First-principles data

Sb4S5 (P21), at 1 GPa by N12-SX → theoretical band gap 1.88 eV
V3Al (Pm-3n), +0.75% uniaxial strain along [110] by r2SCAN → atomic volume 13.7 A^3/atom
magnesium sulfide (P4₂/mnm, No. 136) by LDA → atomic volume 23.2 A^3/atom [observed: MgS (Fm-3m): volume = 17.61 Å³/atom (diffraction)]
SnHgNa₂S₄ (I4̄, No. 82) by rev-vdW-DF2 → conduction-band effective mass 0.26 m_0
AcLi₂BSe₃S (Cm, No. 8) by AK13 → direction-averaged hole mass mh (harmonic mean) 0.842 m_0
GaIn₂TeSe₂ (P3m1, No. 156), uniaxially strained by -1.6% along [112̄0] by rVV10 (remark: doubtful: the gap is so narrow that the bands may be crossed or inverted) → theoretical direct band gap 0.131 eV
La2PSb (R-3m) by PET-MAD-S 1.6 (machine-learned potential) → highest Γ-point phonon frequency of the simulation cell 212.2 cm^-1
Nb₂PtS₄Se₂ (C2/m, No. 12) by HSE06+D3(BJ) → atomic volume 18.7 A^3/atom
1T-PtSe2 (P-3m1), +0.75% shear strain between [11-20] and [0001] by r2SCAN+D3(BJ) → average nearest-neighbor distance ⟨dNN⟩ 2.512 Å, minimum distance from Pt to its nearest neighbors 2.512 Å, distance from platinum to the furthest atom in its first coordination sphere 2.514 Å
ZnC₄H₄SeS₃ (P1, No. 1) by PBEsol → vt (polycrystal) 2.010 km s⁻¹, θD from the mean sound velocity 260.4 K
AuK₂Br₂Cl₂ (Cmmm, No. 65), (001) biaxial strain, ε∥ = -1.5%, ε⊥ = 0 by r2SCAN → N(E) within ~0.2 eV of EF 0.433 states/eV per atom, energy difference ΔE with respect to the unstrained lattice 1.623 meV atom⁻¹, average in-plane stress (tensile positive) -0.627 GPa
Al₂BaH₂ (P3̄m1, No. 164) by LDA (VWN) → N(E) within ~0.2 eV of EF 0.063 states/eV per atom